Calculated properties

formula	space group	case	theory	result	measured
CaTiN2	No. 129	-	HSE06	volume 13.4 Å³ per atom	CaTiN2 (Pmmn): volume 13.41 Å³/atom (293 K, diffraction)
Ni3SeS	No. 146	-	PBE	energy of formation -0.32 eV per atom	-
LiMgNi4Ge2	No. 123	-	r2SCAN	shear modulus 50 GPa; Young's modulus 135 GPa	-
SiOS	No. 36	-	r2SCAN+D4	net moment 0.00 μB per atom	-
1T-HfS2	-	-	r2SCAN+rVV10	density 6.00 g/cm³; cohesive energy 6.09 eV/atom	density 6.03 g/cm³
SrCuTeF	No. 129	-	HSE06	computed band gap 2.52 eV	-
Ba2CrO4	Cmce	-	r2SCAN+U	density 6.26 g/cm³; energy above competing phases 66 meV/atom	-
PbMoF6	No. 148	element: Li	derived from the filling of voids (a learned potential's choice of filling)	capacity on filling it with Li 63 mAh/g	-